Calculated properties

According to PBE+D3(BJ), Re4Se5Te3 (P3m1, no. 156) (constrained to the W4Se5Te3 lattice) has a mean density of states in a window of roughly ±0.4 eV centred on EF of 0.820 states/eV per atom and a spin polarisation in the vicinity of the Fermi level of 8.68 %.

According to PBE+rVV10L, Ba2Au3Sb3O8 (R32, no. 155) has a mean density of states in a window of roughly ±0.4 eV centred on EF of 0.379 states/eV per atom.

At the LDA level, half-Heusler MnPdSb (spin-polarized, FM) shows a mean density of states in a window of roughly ±0.4 eV centred on EF of 0.281 states/eV per atom, a spin polarisation in the vicinity of the Fermi level of 61.45 % and a maximum site-projected spin moment of 3.640 μB. Experimentally, MnPdSb (F-43m) has an ordered moment of 3.95 μB (for Mn, XMCD sum rules).

According to r2SCAN+D3(BJ), W3MoSe3Te5 (Pm, no. 6) ([010] axis strained uniaxially by +1.6%) has a mean density of states in a window of roughly ±0.4 eV centred on EF of 0.223 states/eV per atom.

According to PBE, Ir2NiCoAl8 (C222, no. 21) has a mean density of states in a window of roughly ±0.4 eV centred on EF of 0.476 states/eV per atom.

At the r2SCAN+D4 level, Ga3B3N5As (P3m1, no. 156) (-0.8% biaxial strain parallel to (0001)) (remark: doubtful) shows a mean density of states in a window of roughly ±0.4 eV centred on EF of 0.106 states/eV per atom.

According to PBEsol, Mn2FeCoNi12 (Pmmm) has a mean density of states in a window of roughly ±0.4 eV centred on EF of 1.056 states/eV per atom, a spin polarisation in the vicinity of the Fermi level of -35.15 % and a maximum site-projected spin moment of 3.235 μB.

At the LDA level, Cu2CoSnSe4 (Fmm2, no. 42) ([001] axis strained uniaxially by -3%) shows a mean density of states in a window of roughly ±0.4 eV centred on EF of 0.551 states/eV per atom and a maximum site-projected spin moment of 1.697 μB.

At the optB88-vdW level, WMoAsP (Pmm2, no. 25) ([010] axis strained uniaxially by +4.5%) shows a mean density of states in a window of roughly ±0.4 eV centred on EF of 0.530 states/eV per atom.

At the PBEsol level, W3Mo (P2/m) shows a mean density of states in a window of roughly ±0.4 eV centred on EF of 0.525 states/eV per atom.

According to r2SCAN+rVV10, VW3S8 (Imm2, no. 44) has a mean density of states in a window of roughly ±0.4 eV centred on EF of 0.223 states/eV per atom.

At the PBE level, Ta3GeO8 (I-42m, no. 121) (constrained to the Zr3GeO8 lattice) (remark: doubtful) shows a mean density of states in a window of roughly ±0.4 eV centred on EF of 0.336 states/eV per atom.

According to LDA, NbMo3S8 (P-6m2, no. 187) (-3% biaxial strain parallel to (0001)) has a mean density of states in a window of roughly ±0.4 eV centred on EF of 0.197 states/eV per atom.

At the optB88-vdW level, Lu2Bi2AsCl (P3m1) shows a mean density of states in a window of roughly ±0.4 eV centred on EF of 0.638 states/eV per atom.

At the LAK level, W2MoReSe8 (Pmm2, no. 25) shows a mean density of states in a window of roughly ±0.4 eV centred on EF of 0.214 states/eV per atom.

At the LDA level, VReS3Se (P3m1, no. 156) (constrained to the SnReS3Se lattice) shows a mean density of states in a window of roughly ±0.4 eV centred on EF of 0.625 states/eV per atom, a spin polarisation in the vicinity of the Fermi level of -9.72 % and a maximum site-projected spin moment of 0.576 μB.